At the r2SCAN level, rhombohedral GdB2C (No. 166) shows a V/N of 11.6 Å^3/atom.
According to r2SCAN, tetragonal Ti5Co5Sn2C3 (No. 139) has a V/N of 12.3 Å^3/atom.
According to r²SCAN+rVV10, orthorhombic PdTiS2 (No. 62) has a V/N of 15.8 Å^3/atom.
At the r2SCAN level, tetragonal Ba2Fe3PdAs4 (No. 132) shows a V/N of 21.6 Å^3/atom.
According to r2SCAN, hexagonal FeAlB4 (No. 191) has a V/N of 8.2 Å^3/atom.
According to r²SCAN+rVV10, Ni2GeTe5 (Pm) has a V/N of 23.9 Å^3/atom.
At the r²SCAN+rVV10 level, Li3SrCuTe3 (R3m) shows a V/N of 24.9 Å^3/atom.
According to r2SCAN, GaTiN2 (Amm2) (no spin) has a V/N of 10.7 Å^3/atom.
At the r²SCAN+rVV10 level, MgNi2Bi (P3) (no spin) shows a V/N of 17.2 Å^3/atom.
According to r²SCAN+D4, tetragonal Y2IrAuBi2 (No. 115) has a V/N of 25.3 Å^3/atom.
At the r2SCAN level, hexagonal Cd2BeO3 (No. 186) shows a V/N of 12.0 Å^3/atom.
At the r2SCAN level, tetragonal SrRhAl (No. 129) shows a V/N of 23.7 Å^3/atom.
According to r2SCAN, monoclinic LaAl4Si3 (No. 12) has a V/N of 20.7 Å^3/atom.
At the r2SCAN level, GaNbO3 (P21) (no spin) shows a V/N of 13.0 Å^3/atom.
At the r²SCAN+rVV10 level, NiAs-type IrSb (non-spin-polarized) shows a V/N of 19.4 Å^3/atom.
At the r2SCAN level, FeNi4GeTe2 (R3m) shows a V/N of 17.1 Å^3/atom.
According to r2SCAN, orthorhombic CrIrSi2 (No. 31) has a V/N of 13.8 Å^3/atom.
According to r²SCAN+rVV10, YCoGaTe5 (P3m1) has a V/N of 28.6 Å^3/atom.
At the r2SCAN level, monoclinic CoNi2Ge2 (No. 11) shows a V/N of 12.3 Å^3/atom.
According to r²SCAN+U, Fe2W2O9 (C2/c) has a V/N of 11.4 Å^3/atom.
At the r2SCAN level, RbLiCoMnSe3 (C2/m) shows a V/N of 26.7 Å^3/atom.
At the r²SCAN+U level, SrMn3O4 (Cm) shows a V/N of 13.8 Å^3/atom.
At the r2SCAN level, monoclinic BaZrSnO5 (No. 12) shows a V/N of 13.9 Å^3/atom.
At the r²SCAN+U level, orthorhombic Ti2WO6 (No. 31) shows a V/N of 10.8 Å^3/atom.
Measurements on CoSO4 (Pnma) find a volume of 11.45 Å³/atom (diffraction). At the r²SCAN+U level, alpha-cobalt sulphate shows a V/N of 11.2 Å^3/atom.
According to r2SCAN, orthorhombic In3Ti2N5 (No. 36) has a V/N of 15.2 Å^3/atom.
At the r2SCAN level, hexagonal Fe3AlIr2O9 (No. 193) shows a V/N of 10.6 Å^3/atom.
At the r2SCAN level, TiMn2Rh (P4mm) shows a V/N of 14.7 Å^3/atom.
According to r2SCAN, tetragonal Ir2MnSi (No. 139) has a V/N of 13.4 Å^3/atom.
As measured, Ca2Nb2O6F (Fd-3m) has a volume of 12.95 Å³/atom (diffraction). At the PBEsol level, cubic Ca2Nb2O6F (No. 227) shows a V/N of 12.4 Å^3/atom.
At the r2SCAN level, Cu2TiO4F2 (C2/c) (no spin) shows a V/N of 13.3 Å^3/atom.
At the r²SCAN+U level, orthorhombic ZnFeO2 (No. 26) shows a V/N of 12.2 Å^3/atom.